Simulation summary

When Zn2MgO3 (space group P3m1, no. 156) is calculated with rigid-ion Morse (force field), the average volume per atom is 12 Å^3/atom. We ran MACE-MPA-0 (machine-learned potential) on Ti2CO2 (space group I-4m2, no. 119) (at 6 GPa) and found that its average volume per atom is 12 Å^3/atom. When Ta2Fe2CaO9 (space group Cmc2_1, no. 36) is calculated with PBE+U, the average volume per atom is 13 Å^3/atom. We ran DFT (LDA) on w-BN (space group P6_3mc, no. 186) and found that its average volume per atom is 6 Å^3/atom. In the lab, BN (F-43m) shows a volume of 5.91 Å³/atom (diffraction). When H2O (space group C222_1, no. 20) is calculated with DFT (LDA), the average volume per atom is 8 Å^3/atom. Experiment gives H2O (C2221) a volume of 8.13 Å³/atom (diffraction). When PtNiGe (space group P63/mmc) (at 10 GPa) is calculated with PET-OMat-S (machine-learned potential), the average volume per atom is 13 Å^3/atom. We ran DFT (LDA) on Ti2SrBaO6 (space group Fm-3m, no. 225) and found that its average volume per atom is 12 Å^3/atom. We ran DFT-PBEsol on Zr2SrBaO6 (space group P4/mmm, no. 123) (P4/mmm order with 33% unlike pairs) and found that its average volume per atom is 14 Å^3/atom. We ran PET-OMAD-S+D3(BJ) (machine-learned potential) on In2Sc2AlN5 (space group R3m, no. 160) and found that its average volume per atom is 11 Å^3/atom. When GaSb (space group P4/mmm) is calculated with MACE-MPA-0 (machine-learned potential), the average volume per atom is 26 Å^3/atom. We ran DFT-PBEsol on TiSi2O6 (space group C222, no. 21) (at 4 GPa) and found that its average volume per atom is 15 Å^3/atom. When AlTa (space group Cmmm, no. 65) is calculated with rev-vdW-DF2, the average volume per atom is 17 Å^3/atom.